Calculated properties

formula  space group  expt.  functional  lattice constant a [Å]  lattice constant b [Å]  lattice constant c [Å]  density [g/cm³]  mean distance to the nearest neighbour [Å]  mean distance from Ir to its 12 nearest neighbours [Å]
GeIrTi  Pnma  a = 6.267, b = 3.944, c = 7.362 Å (polycrystal, 295 K, powder XRD, on the paper's own axes)  r2SCAN  6.294  3.944  7.363  11.37  2.525  2.774